First-principles data

formula	space group	case	method	remark	result	lab value
N2 Sc3 Y1	P6_3/mmc	(0001) plane strained biaxially by -1.2%	DFT-PBEsol	-	V/N 16.0 A^3/atom	-
As1 Co1 Sc2	Amm2	(010)-plane biaxial strain: +2.4%, cell clamped out of plane	PBEsol+DMFT	-	maximum dynamically screened moment of a d shell in the paramagnetic state 0.314 μB; largest instantaneous d-electron local moment 1.464 μB; quasi-particle mass in units of the bare band mass 1.445	-
O5 Ti4	I4/m	(001) plane strained biaxially by -2%	GFN1-xTB (tight binding)	-	near-Fermi-level density of states (DOS, window half-width ≈ 0.2 eV) 2.216 states/eV per atom; strain energy per atom 3.066 meV atom⁻¹; average in-plane stress (σxx + σyy)/2 (tensile > 0) 0.310 GPa	-
Co1 V7	Im-3m	-	DFT-PBEsol	-	min. optical phonon freq. at Γ (imag. as negative) 109.5 cm-1	-
Au1 Ga1 Se1 Te1	P4mm	-	PBEsol+D3	-	near-Fermi-level density of states (DOS, window half-width ≈ 0.2 eV) 0.364 states/eV per atom	-
Ag1 Ga1 La2	Fm-3m	-	DFT-r2SCAN	-	K0 55 GPa	-
Cr1 Ir1 Ti1 Zn1	F-43m	-1% uniaxial strain parallel to [001]	PBEsol+SOC	-	near-Fermi-level density of states (DOS, window half-width ≈ 0.2 eV) 0.274 states/eV per atom; maximum local spin moment 2.794 μB; maximum on-site orbital magnetic moment (absolute value) 0.043 μB	-
silver orthothioarsenite	R3c	-	DFT (LDA)	doubtful: it includes the strain energy of another functional's geometry	enthalpy of formation -0.10 eV/atom	formation enthalpy -111.3 kJ/mol (powder, 298 K, high-temperature reaction calorimetry)
Cu2 Ge1 Mg1 Se4	I-4	-	DFT-HSE06	-	calculated band gap 1.28 eV	-
As3 Ga2 In4 P3	P-4m2	-	DFT-PBEsol	without LO-TO splitting	highest optical phonon frequency at Γ 331 cm-1	-
hcp indium metal	P6_3/mmc	-	RPA@r2SCAN	-	relative energy E_rel (reference: I4/mmm structure) 13.86 meV atom⁻¹	-
C2 Co1 Pu1	Amm2	(001) plane strained biaxially by +1.5%	vdW-DF2	-	net spin moment 1.24 μB per atom	-
manganese disulphide	Fd-3m	-	DFT-HSE06	-	maximum local spin moment 3.491 μB	MnS2 (pyrite, Pa-3): ordered moment 5 μB (for Mn)
In2GaAlSb4	Amm2	-	DFT-PBEsol	-	min. optical phonon freq. at Γ (imag. as negative) 33.07 cm-1	-
C14 TaCo2	-	-	DFT-PBEsol	-	V/N 12.3 A^3/atom	TaCo2 (Fd-3m): volume 12.59 Å³/atom (diffraction)
Pb1 Se1 Sn1 Te1	P6_3mc	-	r2SCAN+rVV10	-	density 5.822 g/cc; average distance from each atom to its closest neighbor 2.858 Å; a-axis length 4.088 Å; c lattice constant 20.99 Å; mean distance d_avg of the 3 nearest atoms from the Pb site 2.812 Å	-